DFT results

CaAg2 (space group Imma) by r²SCAN → volume 23 Å³ per atom; vs experiment: volume = 23.05 Å³/atom (diffraction)
Pr3Si2 (space group P4/mbm) by r²SCAN (remark: 4f moments left out; the magnetic order is undecided) → magnetic moment 0.2 μB per atom
I2 Se2 V1 (010) (space group C2/m) by r²SCAN+rVV10 → surface energy 0.2 J/m²
Br5 O3 Rb12 (space group P-62m) by r²SCAN+rVV10 → elongation of the equilibrium shape 1.15, flatness of the equilibrium shape 1, share of the equilibrium shape on its main form of face 56 %, mean surface energy of the equilibrium shape 0.20 J/m², formation energy of a 5 nm particle -1.430 eV per atom
VMnP2 (space group P-3m1) by r²SCAN → volume 14 Å³ per atom
Pr1 Pt5 (30-31) (space group P6/mmm) by r²SCAN → surface energy 1.7 J/m²
Al1 Cd1 Sb1 Se1 (010) (space group Pmn2_1) by r²SCAN → surface energy 0.3 J/m²
Al1 Cd1 Gd3 S7 (space group P6_3) by r²SCAN+U, at the ground state's structure → estimated depth of Ce³⁺'s 5d level below the conduction band 0.10 eV
chalcopyrite CuGaTe2 (110) by r²SCAN → ionization energy 4.9 eV
Nd3Se2I5 (space group Pnma) by HSE (remark: 4f levels left out) → calculated band gap 2.8 eV
Si4 Y2 Zr3 (110) (space group P4_12_12) by r²SCAN+rVV10 → surface energy 1.8 J/m²
Cu6 Sm3 Sn5 (130) (space group Immm) by r²SCAN → surface energy 1.0 J/m²
As1 In1 Se1 Zn1 (space group R3m), Sn incorporated on the As sublattice by the study of a defect (r²SCAN+rVV10, along one configuration coordinate) → width of the defect's emission band at half its height, at 300 K 0.23 eV, defect's Huang-Rhys factor 9.8
B4 Ir5 Y2 (021) (space group Fmmm) by r²SCAN → surface energy 2.2 J/m²
Se2 Si1 (100) (space group P2_1/c) by r²SCAN+rVV10 → surface energy 0.1 J/m²
Cr1 Ge1 Li1 O4 (space group Imma) by r²SCAN+U+rVV10 → shear modulus 89 GPa, Young's modulus 223 GPa
B1 K1 O6 Si2 (space group P2_12_12_1) by r²SCAN → density 2.74 g/cm³, energy above competing phases -36 meV/atom, cohesive energy 6.19 eV/atom
Br1 Ho1 Se1 (space group Pmmn) by HSE (remark: 4f levels left out) → calculated least direct gap 3.20 eV, calculated band gap with spin-orbit coupling 3.06 eV
As1 In3 Se6 (001) (space group P-1) by r²SCAN+rVV10 → surface energy 0.2 J/m²
TiVC2 (space group R-3m), (10-14) surface by the study of adsorption in HSE06+D4 (starting from r²SCAN's structures) → adsorption energy of H by HSE06+D4 -0.27 eV, adsorption energy of N by HSE06+D4 0.16 eV, adsorption energy of H less that of N by HSE06+D4 -0.43 eV
Nb1 Ni1 Te5 (space group Cmcm) by r²SCAN+rVV10 → elongation of the equilibrium shape 1.12, flatness of the equilibrium shape 3.02, share of the equilibrium shape on its main form of face 54 %, mean surface energy of the equilibrium shape 0.40 J/m², formation energy of a 5 nm particle -0.272 eV per atom, sphericity of the equilibrium shape 0.75
Nb6 Ta2 W1 (space group I4/mmm) by r²SCAN → formation energy 0.0 eV per atom
Ga2 S2 Te1 (201) (space group Cc) by r²SCAN → surface energy 0.3 J/m²
In1 Sn3 Y2 (space group Amm2) by r²SCAN → volume 26 Å³ per atom
O4 Ta1 V1 (space group I4_1md) by HSE → calculated least direct gap 2.81 eV, calculated band gap with spin-orbit coupling 2.77 eV
2H-SiC (space group P6_3mc) by r²SCAN → density 3.22 g/cm³, energy above competing phases -295 meV/atom, cohesive energy 6.44 eV/atom; vs experiment: density = 3.2 g/cm³ (2H wurtzite, single crystal, X-ray density, X-ray diffraction); SiC (zincblende, F-43m): cohesive energy = 6.15 eV per atom
As1 Cu1 Ge1 Se1 (space group Pmn2_1), neutral missing Cu atom, at the Cu-rich extreme by r²SCAN → formation energy 0.3 eV
CaYO(BO3) (space group Pnma) by r²SCAN+U, at the ground state's structure → estimated depth of Ce³⁺'s 5d level below the conduction band 0.41 eV
Sr3 Te4 (space group C2/m) by r²SCAN+rVV10 → formation energy -1.5 eV per atom
Bi2 Mg1 O5 (010) (space group Pbca) by r²SCAN (remark: on (010), next to Bi and O) → energy of H2's fragments side by side in r2SCAN 0.23 eV
Se2 Sn1 (111) (space group I4/mcm) by r²SCAN+rVV10 → work function 5.1 eV; vs experiment: Se2 Sn1 (1T (CdI2-type), P-3m1): work function = 5.35 eV (film, (001) face, UPS)
Ca1 Hg2 S1 Se2 (space group Cmc2_1) by HSE → calculated least direct gap 1.57 eV, calculated band gap with spin-orbit coupling 1.47 eV